Calculated properties

Formula & Symmetry & Case & Functional & Remark & Result & experiment \\
\hline
Ga4Al3N5AsP & Cm & - & PET-MAD-S 1.6 (machine-learned potential) & - & bulk modulus B 139 GPa & - \\
NiPt$_{5}$Fe$_{2}$ & I4/mmm & -1.2% biaxial strain in the (001) plane & MACE-MPA-0 (machine-learned potential) & - & strain energy E$_{s}$ 4.491 meV per atom; average in-plane normal stress (+ tensile, − compressive) -4.276 GPa & - \\
CsCl-type ruthenium aluminide & - & +1% biaxial strain in the (110) plane & r²SCAN-L & - & volume 13.6 Å³/atom & unstrained RuAl (Pm-3m): volume 13.39 Å³/atom (diffraction) \\
cobalt aluminide (CoAl) & P4/mmm & - & MS0 & - & density of states within about 0.2 eV of the Fermi energy 0.360 states/eV per atom; mean Fermi velocity ⟨v$_{F}$⟩ 2.609 10⁵ m/s & - \\
NiCuAl$_{2}$ & P4/mmm & on the lattice of NiPtAl2 & DFT (PBEsol) & - & minimum optical phonon frequency ω$_{min}$ at the Γ point (imaginary modes negative) 113.7 cm^-1 & - \\
Ti$_{6}$O & P$\bar{3}$1m & +1% uniaxial strain along [11-20] & DFT (PBEsol) & - & density of states within about 0.2 eV of the Fermi energy 0.758 states/eV per atom; strain energy E$_{s}$ 0.720 meV per atom; uniaxial stress (tension positive) 1.578 GPa & - \\
VCrC & P3m1 & - & r2SCAN meta-GGA & doubtful: the cells may be in different spin or electronic states, so their differences needn't come from the stated change & volume 10.2 Å³/atom & - \\
GaAl$_{2}$N$_{3}$ & Immm & - & HSE06 hybrid DFT & - & computed band gap 4.12 eV & GaAl2N3 (alloy, P63mc): band gap 4.87 eV (film, optical transmittance and reflectance) \\
potassium lithium sulfate (KLiSO$_{4}$) & F$\bar{4}$3m & - & r2SCAN meta-GGA & - & formation energy -2.06 eV atom⁻¹ & - \\
Fe$_{5}$Pt & Cmmm & - & DFT (PBEsol) & - & formation energy -0.03 eV atom⁻¹ & - \\
YScIn$_{2}$N$_{4}$ & I$\bar{4}$m2 & +4.5% biaxial strain in the (001) plane, other dimensions held & B1WC & - & computed minimum direct band gap 1.931 eV & - \\
In3Ga2P4Sb & R3m & +1.6% biaxial strain in the (0001) plane, other dimensions held & N12 & - & strain energy E$_{s}$ 5.641 meV per atom; average in-plane normal stress (+ tensile, − compressive) 2.326 GPa & - \\
ScZrTi$_{2}$Bi$_{2}$ & I4mm & - & HSE06 hybrid DFT & - & bulk modulus B 103 GPa & - \\
Fe$_{2}$Ga$_{3}$ & P$\bar{3}$m1 & - & MS-PBEl & - & density of states within about 0.2 eV of the Fermi energy 0.428 states/eV per atom; spin polarization near E$_{F}$ -36.23 %; largest atomic spin magnetic moment 2.227 Bohr magnetons & - \\
CdBePH & P3m1 & - & DFT (PBEsol) & without LO-TO splitting & top zone-centre optical mode 1335 cm^-1 & - \\
Nb$_{2}$V$_{3}$Al & R$\bar{3}$m & -1.2% biaxial strain in the (11-20) plane & r2SCAN meta-GGA & - & minimum optical phonon frequency ω$_{min}$ at the Γ point (imaginary modes negative) 141.2 cm^-1 & - \\
Sr$_{2}$HfZrO$_{6}$ & Cm & - & r²SCAN+D3(BJ)-ATM & - & formation energy -3.54 eV atom⁻¹ & - \\
KGaSnS$_{4}$ & I$\bar{4}$ & - & r2SCAN meta-GGA & - & length of lattice vector a 6.774 Å; c-axis lattice parameter 8.679 Å; volumetric mass density 2.967 g/cm3; nearest-neighbor distance averaged over all atoms 2.426 Å; shortest K nearest-neighbour distance 3.108 Å; longest K–X distance (X = first-shell neighbor) 3.108 Å & KGaSnS4 (cubic, Pa-3): density 3.19 g/cm³ (X-ray density) \\
RbNaZnS$_{2}$ & C2/c & - & DFT (PBEsol) & - & volume 25.0 Å³/atom & - \\
Al2NP & P3m1 & +0.5% biaxial strain in the (0001) plane & PET-OMAD-S (machine-learned potential) & - & volume 15.0 Å³/atom & - \\
stannite-type Cu$_{2}$ZnGeTe$_{4}$ & - & +1.5% uniaxial strain along [100] & r2SCAN meta-GGA & without LO-TO splitting & top zone-centre optical mode 221 cm^-1 & - \\
TaNb$_{2}$N$_{3}$ & Imm2 & - & r2SCAN meta-GGA & without LO-TO splitting & top zone-centre optical mode 594 cm^-1 & - \\
CsCl$_{3}$ & R$\bar{3}$m & - & TM & - & volume 30.3 Å³/atom & - \\
Ca$_{2}$Ge$_{4}$AsP$_{3}$ & Pm & - & r²SCAN+rVV10 & without LO-TO splitting & top zone-centre optical mode 310 cm^-1 & - \\
scheelite-type calcium molybdate & - & - & PET-OMAD-S (machine-learned potential) & - & volume 12.8 Å³/atom & volume 12.99 Å³/atom (298 K, diffraction) \\
CaNi$_{2}$B$_{2}$ & C2/c & - & r²SCAN+rVV10 & - & formation energy -0.41 eV atom⁻¹ & - \\
TiZn3 & P63/mmc & - & vdW-DF-cx & - & density of states within about 0.2 eV of the Fermi energy 0.508 states/eV per atom & - \\
AuAlS$_{2}$ & P6$_{3}$/mmc & - & mBEEF & - & harmonic average of the effective mass of holes over crystal directions 0.643 mₑ & - \\
Ca$_{2}$RuIrGaSi & Pmm2 & - & HSE06 hybrid DFT & - & density of states within about 0.2 eV of the Fermi energy 0.177 states/eV per atom; G$_{H}$ 48.11 GPa; Young's modulus (Voigt–Reuss–Hill average) 115.7 GPa; Voigt-Reuss-Hill Poisson ratio ν$_{VRH}$ 0.202; polycrystalline longitudinal sound velocity 4.538 km s⁻¹; polycrystalline transverse sound velocity 2.773 km s⁻¹ & - \\
Ag5Ge & Amm2 & - & HSE06 hybrid DFT & - & volume 17.6 Å³/atom & - \\
GePb$_{2}$Si$_{2}$C$_{4}$Sn & P1 & +1% uniaxial strain along [001] & OFR2 & - & volume 16.2 Å³/atom & - \\
CsNaZn$_{2}$P$_{2}$ & P$\bar{3}$m1 & - & PET-OMat-S (machine-learned potential) & - & G$_{H}$ 26.33 GPa; Young's modulus (Voigt–Reuss–Hill average) 64.55 GPa; single-crystal elastic constant C11 117.3 GPa; single-crystal elastic constant C12 33.45 GPa; single-crystal elastic constant C13 10.65 GPa; single-crystal elastic constant C33 48.96 GPa & - \\